Zr2PdSi2 (Immm)
functional: r2SCAN+rVV10
volume: 16.9 Å³ per atom

Hf3S4Se2 (P31m, No. 157)
functional: r2SCAN+D3(BJ)
volume: 23.4 Å³ per atom

Zn2Sn2AsBiSb2 (C2, No. 5)
functional: r2SCAN+D3(BJ)+SOC
volume: 30.1 Å³ per atom

YTiP2 (R-3m)
functional: DFT (r2SCAN)
volume: 18.8 Å³ per atom

Ge2P2Te5 (P-3m1, No. 164)
functional: DFT (LDA)
volume: 25.2 Å³ per atom

Tl2Pt3Sr (P6/mmm, No. 191)
functional: rSCAN
volume: 21.8 Å³ per atom

SnPb3Se3Te (R3m, No. 160)
functional: DFT (PBEsol)
volume: 29.0 Å³ per atom

AlTa7 (Cmmm, No. 65)
functional: PET-OMat-S (machine-learned potential)
volume: 18.0 Å³ per atom

ZnMgSeS (P1, No. 1)
functional: DFT (PBEsol)
volume: 21.9 Å³ per atom

CaO2 (C2/c, No. 15)
functional: r2SCAN+rVV10
volume: 12.5 Å³ per atom

Zn3Cd4S5Te2 (R3m, No. 160), pressure: 4.5 GPa
functional: WC
volume: 22.9 Å³ per atom

RbGeSbBr6 (P312, No. 149), ε_[0001] = +1%, uniaxial
functional: DFT (r2SCAN)
volume: 38.7 Å³ per atom

CoZr2 (I4/mcm, No. 140)
functional: PET-OMat-S (machine-learned potential)
volume: 18.5 Å³ per atom
experimental value: volume = 18.62 Å³/atom (diffraction)

PdHf3 (P4/mmm, No. 123)
functional: HSE12
volume: 20.3 Å³ per atom

BiLi2Rb4Sb (Amm2, No. 38), ε_[001] = -1.5%, uniaxial
functional: PET-OMat-S (machine-learned potential)
volume: 41.3 Å³ per atom

ordered Cd0.75Zn0.25O (P-43m, No. 215), -0.5% (110) biaxial strain
functional: r2SCAN+D3(BJ)-ATM
volume: 14.9 Å³ per atom

Zn4SSe3 (P3m1)
functional: PET-OMAD-S (machine-learned potential)
volume: 21.6 Å³ per atom

OsNaRbO4 (I-4, No. 82)
functional: DFT (PBEsol)
volume: 21.0 Å³ per atom

ZrAgGa (P-6m2)
functional: r2SCAN-L
volume: 18.4 Å³ per atom

TiAg2Cs2S4 (C222, No. 21)
functional: DFT (r2SCAN)
volume: 28.3 Å³ per atom
experimental value: TiAg2Cs2S4 (P42/mcm): volume = 27.35 Å³/atom (153 K, diffraction)

CsKZnSiTe4 (I222)
functional: ωB97X
volume: 36.2 Å³ per atom

Ga4InAgS4Se4 (P-42m, No. 111)
functional: DFT (PBEsol)
volume: 23.4 Å³ per atom

SnGe2SiO8 (C2/m)
functional: DFT (PBEsol)
volume: 9.6 Å³ per atom

Ga3ZnN4 (P-43m, No. 215)
functional: DFT (r2SCAN)
volume: 11.5 Å³ per atom

In4NAs3 (P3m1, No. 156), pressure: 3 GPa
functional: DFT (LDA)
volume: 23.3 Å³ per atom

CdZn2S2Se (P3m1, No. 156)
functional: N12
volume: 17.9 Å³ per atom

In4GaAs3P2 (R3m, No. 160), pressure: 2 GPa
functional: PET-OMat-S (machine-learned potential)
volume: 26.3 Å³ per atom

SiC (P3m1, No. 156)
functional: hybrid DFT (HSE06)
volume: 10.3 Å³ per atom
experimental value: SiC (R3m): volume = 10.33 Å³/atom (diffraction)

W3NbTa (I4mm, No. 107)
functional: DFT (PBEsol)
volume: 16.3 Å³ per atom

BiIn2SbS6 (Pmn2_1, No. 31), +0.75% (100) biaxial strain
functional: MACE-MPA-0 (machine-learned potential)
volume: 26.0 Å³ per atom

Ba2NaIn (Fm-3m)
functional: DFT (PBEsol)
volume: 39.4 Å³ per atom

Cd2MgSeSTe (Cm, No. 8), +3% (001) biaxial strain
functional: hybrid DFT (HSE06)
volume: 29.6 Å³ per atom